Li2AgHF2 (P-3m1), -1.5% biaxial strain in the (0001) plane | SevenNet-l3i5 (machine-learned potential) | volume: 10.5 Å³/atom
bcc Fe (No. 229) | SevenNet-l3i5 (machine-learned potential) | volume: 11.5 Å³/atom; vs observed: volume 11.70 Å³/atom (8 K, diffraction)
CoNiGeSi (Pm) | PET-OMat-S (machine-learned potential) | volume: 12.7 Å³/atom
Mo1 Nb1 S3 Se1 (No. 156) | LDA | volume: 18.2 Å³/atom
B3 AlP, +3% isotropic strain within the (111) plane | GFN1-xTB (tight binding) | volume: 22.5 Å³/atom
Fe7 Pt1 (No. 65) | PET-OMat-S (machine-learned potential) | volume: 12.3 Å³/atom
MgZnPI (P3m1), +0.8% biaxial strain in the (0001) plane | AM05 | volume: 28.4 Å³/atom
t-Te | PBE+D3 | volume: 32.9 Å³/atom; vs observed: volume 33.94 Å³/atom (diffraction)
O7 Sc1 Si2 Y1 (No. 5) | SevenNet-l3i5 (machine-learned potential) | volume: 12.5 Å³/atom
Ge7C (Pmn21) | r2SCAN | volume: 19.9 Å³/atom
cinnabar-type HgO, -0.75% isotropic strain within the (0001) plane | MACE-MPA-0+D3(BJ) (machine-learned potential) | volume: 16.7 Å³/atom; vs observed: unstrained HgO (Imm2): volume 16.13 Å³/atom (diffraction)
Pb4 S1 Se4 Sn2 Te1 (No. 38) | PBEsol | volume: 28.3 Å³/atom
Ba2ZrTiO6 (Pmm2) | LDA | volume: 13.5 Å³/atom
Nb1 W6 (No. 69), under uniaxial strain of -1% in the [100] direction | PET-MAD-S 1.6 (machine-learned potential) | volume: 16.2 Å³/atom
Co2 P2 S3 Se3 (No. 146) | rev-vdW-DF2 | volume: 18.8 Å³/atom
Hf1 Ni1 Si4 Ti2 (No. 6), under uniaxial strain of -1.5% in the [001] direction | PET-OMat-S (machine-learned potential) | volume: 14.8 Å³/atom